{"compound": "tetragonal CuS", "space_group": "#131", "system": "under an applied pressure of 10 GPa", "method": "LDA", "lowest zone-center optical phonon frequency (negative if imaginary) [cm-1]": 121.2}
{"compound": "Sn4Se5S3", "space_group": "Cm", "system": "+4.5% uniaxial strain along [001], other dimensions held", "method": "LDA", "direction-averaged hole mass m_h (harmonic mean) [m0]": 0.894}
{"compound": "tetragonal In₂AsSb", "space_group": "#115", "system": "+3% (001) biaxial strain", "method": "PET-OMAD-S (machine-learned potential)", "strain energy E_s [meV/atom]": 9.774, "avg. in-plane stress (+ = tension) [GPa]": 1.574}
{"compound": "CrMo3O12", "space_group": "Pm", "method": "rev-vdW-DF2", "mean atomic volume [Å3/atom]": 13}
{"compound": "Al2O3", "space_group": "R3m", "system": "+0.8% uniaxial strain along [0001]", "method": "PBE", "ε(0)": 15, "lab value": "unstrained Al2O3 (phase not stated): static permittivity = 9 (at 0.1 GHz)"}
{"compound": "NiIn2O4", "space_group": "Fd-3m", "method": "rVV10", "density of states N(E) averaged over approximately E_F ± 0.4 eV [states/eV per atom]": 0.452, "spin polarization P close to the Fermi level [%]": -98.30, "largest atomic spin magnetic moment [μ_B]": 1.521}
{"compound": "trigonal CsAu₃Se₂", "space_group": "#164", "system": "-0.75% (10-10) biaxial strain", "method": "r2SCAN", "mean atomic volume [Å3/atom]": 31, "lab value": "unstrained CsAu3Se2 (P-3m1): volume = 29.64 Å³/atom (diffraction)"}
{"compound": "Zr2Nb3C2N3", "space_group": "R3m", "system": "at 6 GPa", "method": "TPSS", "density of states N(E) averaged over approximately E_F ± 0.2 eV [states/eV per atom]": 0.332}